[DD-r2SCANH] GeS₃Tl₂ (space group No. 2): calculated widest DOS gap near the Fermi level EF = 2.463 eV, calculated highest occupied to lowest unoccupied eigenvalue gap = 2.463 eV [experimental value: band gap = 2.3 eV]
[r2SCAN+D3(BJ)+SOC] C₂Ge₃Sn(112̄0) surface (space group No. 156), 5.4-Å-thick slab (remark: doubtful: it includes the strain energy of another functional's geometry): γ_surf = 0.97 J m⁻²
[HSE06 hybrid DFT] α-molybdic oxide (space group No. 62): calculated widest DOS gap near the Fermi level EF = 3.276 eV, calculated highest occupied to lowest unoccupied eigenvalue gap = 3.276 eV [experimental value: band gap = 3.0 eV (orthorhombic layered)]
[GGA-PBEsol] GeLaNZn₂ (space group No. 63): near-Fermi-level density of states (DOS, window half-width ≈ 0.4 eV) = 0.168 states/eV per atom
[optB88-vdW] CaCo₄La (space group No. 216): near-Fermi-level density of states (DOS, window half-width ≈ 0.4 eV) = 1.386 states/eV per atom, near-EF spin polarization = -51.89 %, largest atomic spin magnetic moment = 0.979 μ_B
[r2SCAN+rVV10] trigonal selenium (space group No. 152), substitutional Mo (MoSe), 3.7% Mo doping: lattice parameter c = 5.061 angstrom, mean dopant–neighbour distance over the 2 closest atoms = 2.444 angstrom, change in average atomic volume = -3.542 %
[HSE06 hybrid DFT] BiPtSe (space group No. 198), Sb replacing Bi (SbBi), 1 in every 8 substituted: near-Fermi-level density of states (DOS, window half-width ≈ 0.4 eV) = 0.356 states/eV per atom
[r2SCAN meta-GGA] YCu3Al2 (space group Cmmm), La substituting for Y, 1 in 6: lattice parameter a = 5.261 angstrom, b-axis lattice constant = 8.798 angstrom, lattice parameter c = 4.112 angstrom, mean dopant–neighbour distance over the 18 closest atoms = 3.231 angstrom, change in average atomic volume = 1.276 %
[HSE06 hybrid DFT] AlCCrTa(101̄0) surface (space group No. 186), 7.7-Å-thick slab: work function φ = 4.37 eV
[PET-OMAD-S (machine-learned potential)] AlB₄Cr₂V (space group No. 47), Zr replacing vanadium (Zr_V), 1 in every 4 substituted: substitution energy = 0.64 eV
[BEEF-vdW] Pt₅Zn₃ (space group No. 65): near-Fermi-level density of states (DOS, window half-width ≈ 0.4 eV) = 0.507 states/eV per atom
[r2SCAN+rVV10+SOC] Ge₃SnTe₄ (space group No. 160), neutral Ge vacancy (VGe), pure-element reservoirs, 32-atom supercell (remark: doubtful: it includes the strain energy of another functional's geometry): defect formation enthalpy ΔHf = 0.37 eV
[HSE06 hybrid DFT] In₃Ni (space group No. 136), Cd replacing In (CdIn) (6-fold site), 1 in every 24 substituted: substitution energy = -0.15 eV
[r2SCAN+D3(BJ)] Cl₄LiTl (space group No. 12), neutral Cl vacancy (VCl) (next to 2 Li and 1 Tl), 36 atoms/cell: mean outward displacement of first-shell atoms from the defect site = 0.254 angstrom, largest displacement magnitude among host-lattice atoms = 0.395 angstrom
[rMS-RPBEl] AgCl₆CuTl₂ (space group No. 139), Pb replacing Tl (PbTl), 1 in every 8 substituted: near-Fermi-level density of states (DOS, window half-width ≈ 0.4 eV) = 0.256 states/eV per atom
[HISS] Br₆CaPb₂, neutral antisite Pb on the Br sublattice (PbBr) (next to 3 Pb) in a sheet, 27 atoms/cell: calculated widest DOS gap near the Fermi level EF = 1.767 eV, calculated highest occupied to lowest unoccupied eigenvalue gap = 1.402 eV, M_tot per cell = 1 μ_B, largest atomic spin magnetic moment = 0.335 μ_B
[HSE06 hybrid DFT] Y5Sc3As7P (space group R3m): excess enthalpy over a mechanical mixture of R3̄m Y₅Sc₃As₈ and R3̄m Y₅Sc₃P₈ = 4.850 meV/atom
[r2SCAN+rVV10] BiC₂Sc₄Zn(112̄0) surface (space group No. 187), 5.0-Å-thick slab: near-Fermi-level density of states (DOS, window half-width ≈ 0.2 eV) = 0.565 states/eV per atom
[rev-vdW-DF2] Pd2Te2SeS (space group P21), neutral Pd vacancy (site 1 of 2), 24-atom cell, from the pure elements (remark: doubtful: it includes the strain energy of another functional's geometry): defect formation enthalpy ΔHf = 1.01 eV
[HSE06 hybrid DFT] AgCaLaTe₃(001) surface (space group No. 11), 9.5-Å-thick slab: calculated smallest direct gap = 1.523 eV
[r2SCAN meta-GGA] Cd₂Mg₂S₃Te(112̄0) surface (space group No. 160), 6.3-Å-thick slab: γ_surf = 0.46 J m⁻²
[r2SCAN meta-GGA] KRhSe2 (space group R3m), Mn substituting for Rh, 14.3% Mn: M_tot per cell = 4 μ_B, largest atomic spin magnetic moment = 4.089 μ_B
[r2SCAN+rVV10+SOC] AuCa₄Ga₃ (space group No. 25): near-Fermi-level density of states (DOS, window half-width ≈ 0.4 eV) = 0.611 states/eV per atom
[SOGGA] CdMgS₂ (space group No. 26), neutral Cd self-interstitial (Cdᵢ), pure-element reservoirs, 32-atom supercell (remark: doubtful: it includes the strain energy of another functional's geometry): defect formation enthalpy ΔHf = 2.22 eV